compound & space group & case & method & result & experimental value \\
\hline
β-InSe & - & [1$\bar{1}$00]–[11$\bar{2}$0] shear strain: +1.2% & DFT (LDA) & theoretical direct band gap 0.270 eV & unstrained InSe (P63/mmc): band gap = 1.34 eV (single crystal, 17 K, optical absorption edge) \\
Ga$_{4}$SeS$_{3}$ & Cm & - & HSE06+D3(BJ) & theoretical direct band gap 2.211 eV & - \\
Ca2PtO4 & Cmmm & at 12 GPa & rSCAN & theoretical direct band gap 2.100 eV & - \\
CI3F & Pnma & at 6 GPa & HSE06+D3(BJ) & theoretical direct band gap 2.533 eV & - \\
C$_{4}$H$_{6}$O$_{2}$S$_{2}$ & P$\bar{1}$ & - & rev-vdW-DF2 & theoretical direct band gap 2.523 eV & - \\
KTlAu2I4 & I222 & - & MVS & theoretical direct band gap 3.257 eV & - \\
In4Se3S & P3m1 & - & GW (G₀W₀@PBE) & theoretical direct band gap 1.073 eV & - \\
PtHfSSe$_{3}$ & Pm & - & QSGW & theoretical direct band gap 1.473 eV & - \\
Mg2HgZnS4 & I-42m & +0.75% shear strain between [100] and [001] & DFT (r2SCAN) & theoretical direct band gap 2.179 eV & - \\
In2C3N6 & C2/m & - & hybrid DFT (HSE06) & theoretical direct band gap 2.619 eV & - \\
In3Ga3PAs5 & R3 & -0.5% uniaxial strain along [0001] & r2SCAN0 & theoretical direct band gap 1.435 eV & - \\
Cs3Au2Cl3IBr & I-4m2 & - & hybrid DFT (HSE06) & theoretical direct band gap 2.280 eV & - \\
Zn$_{2}$BaSi$_{2}$O$_{7}$ & Cmcm & [100]–[001] shear strain: +4.5% & hybrid DFT (HSE06) & theoretical direct band gap 5.409 eV; median optical excitation energy 13.40 eV & - \\
ZnMgS$_{2}$ & P$\bar{4}$m2 & -0.75% biaxial strain parallel to (001) & GW (G₀W₀@HSE06) & theoretical direct band gap 4.644 eV & - \\
SnGe$_{2}$SeTe$_{2}$ & P$\bar{3}$m1 & +3% equibiaxial strain in (11$\bar{2}$0), other strain components zero & hybrid DFT (HSE06) & theoretical direct band gap 0.351 eV & - \\
Ba3GeO & Pnma & - & evGW0@PBEsol & theoretical direct band gap 0.444 eV & optical gap = 0.58 eV (at an unstated temperature, by diffuse reflectance, on a polycrystal) \\